Calculated properties

crystal; symmetry; system; method; remark; result; observed
TlFeO3; Pnma; -; harmonic phonons (r2SCAN+U, with PBEsol+U's Born charges); -; "r2SCAN+U frequency of the lowest zone-center optical mode (imaginary reported as negative) 57 cm^-1; r2SCAN+U maximum zone-center phonon frequency without the nonanalytic correction 618 cm^-1; minimum phonon frequency over cell-doubling q-points calculated with r2SCAN+U (negative values indicate imaginary modes) 48 cm^-1; wavenumber of the largest imaginary mode at the r²SCAN+U level (written as negative, 0 if absent) 0 cm^-1; highest r2SCAN+U phonon frequency 618 cm^-1; average vibrational frequency from r2SCAN with a Hubbard U correction 301 cm^-1"; -
PdPS (100); Pbcn; -; r2SCAN+rVV10; -; ionisation energy 5.89 eV; -
LiCu3O4; P2/m; -; DFT-r2SCAN; the magnetic order is undecided; "maximum on-site magnetic moment 0.39 μ_B; magnetization 0.00 T; absolute value of the spin polarization at EF 0.00 %; energy gain of the FM state over the most stable alternative spin configuration -6 meV per magnetic atom"; -
MgSbTe2I; R-3m; -; rev-vdW-DF2; -; calculated smallest valence-to-conduction band separation at the same k-point 0.61 eV; -
Ni12Ge3Te2; I-4m2; -; r2SCAN+rVV10; -; magnetic moment 0.00 μB per atom; -
Mg5In4Ga2O8(PO4)4; C2/m; Si_Ga center; the study of a defect in DD-RSH-CAM (in r2SCAN+rVV10's lattice); -; "donor ionisation energy EC − ED calculated with DD-RSH-CAM 0.62 eV; acceptor charge transition level (CTL) of the defect above EV in DD-RSH-CAM 6.58 eV; deepest defect level from the nearest band edge (DD-RSH-CAM) 0.62 eV"; -
TiH6C2P2O6; P63; -; r2SCAN+rVV10; -; ΔEf -1.52 eV/atom; -
Ba2BiSbO6; C2/m; (11-2) surface; DFT-r2SCAN; -; γ_surf 0.70 J m⁻²; -
Be2OS (103); I-42d; -; DFT-r2SCAN; -; γ_surf 0.74 J m⁻²; -
NiPtBe2 (100); Fm-3m; non-spin-polarized; DFT-r2SCAN; -; workfunction 4.48 eV; -
Ti5Si2Sb2; Cmce; -; DFT-r2SCAN; -; cell volume per atom 17.5 Å³ per atom; -
defect chalcopyrite HgIn2Te4; I-4; -; r2SCAN+rVV10; -; "density 6.35 g/cm3; energy relative to competing phases -16 meV per atom; cohesive energy 2.67 eV/atom"; density 6.3 g/cm³ (defect chalcopyrite, structure assignment marked uncertain)
Ba6Zn6Ge6O23(O2); P1; -; DFT-r2SCAN; -; ΔEf -2.19 eV/atom; -
Ba2TaSbP2; Pnma; (103) surface; r2SCAN+rVV10; -; γ_surf 0.73 J m⁻²; -
V3Ru8Al3Sn2; Pm-3m; -; r2SCAN+rVV10; -; magnetic moment 0.00 μB per atom; -
AgMgInTe3; C2221; -; r2SCAN+rVV10; -; bulk modulus B0 42 GPa; -
Pb3BiTe4; Pm-3m; -; DFT-r2SCAN; -; bulk modulus B0 43 GPa; -
WS2; P6_3/mmc; -; HSE06+D3; -; cell volume per atom 16.8 Å³ per atom; volume 17.68 Å³/atom (diffraction)
CsTa4Si8N16; P-6m2; -; r2SCAN+rVV10; -; "modulus of rigidity (G) 50 GPa; E-modulus 129 GPa"; -
Sr7BeMn16F48; Cm; -; DFT-HSE06; -; calculated band gap 4.59 eV; -
Ni2PdPt2; R-3m; -; DFT-r2SCAN; -; bulk modulus B0 214 GPa; -
CaGeSCl; P-3m1; -; DFT-r2SCAN; -; magnetic moment 0.00 μB per atom; -
CuIrO2 (0001); P6_3/mmc; -; r2SCAN+U; may be polar; γ_surf 1.25 J m⁻²; -
Ni21Ga7B; R-3; -; DFT-r2SCAN; -; "maximum on-site magnetic moment 0.33 μ_B; magnetization 0.15 T; absolute value of the spin polarization at EF 66 %; energy gain of the FM state over the most stable alternative spin configuration 15 meV per magnetic atom"; -
Gd2MgSiO6; P2_1/c; -; DFT-r2SCAN; -; "modulus of rigidity (G) 109 GPa; E-modulus 273 GPa"; -
RaAg2GeS4; I222; carriers: holes; HSE06 with spin-orbit coupling where it matters, averaged at 300 K, over all directions; -; average hole effective mass (HSE06) 0.50 m₀; -
PrNdF6; Pmc2_1; -; DFT-HSE06; 4f levels left out; calculated band gap 9.99 eV; -
Ba6Pd3Au; P21/m; -; DFT-r2SCAN; -; cell volume per atom 38.6 Å³ per atom; -
HfFeCo; Imma; (103) surface; DFT-r2SCAN; -; workfunction 4.18 eV; -
Rb2Sc6S9; P-31m; -; DFT-r2SCAN; -; cell volume per atom 23.4 Å³ per atom; -
RbTi2N3; Cmc2_1; -; r2SCANh; -; magnetic moment 0.00 μB per atom; -
Ta5W2C5; P4/nmm; -; DFT-r2SCAN; -; cell volume per atom 12.0 Å³ per atom; -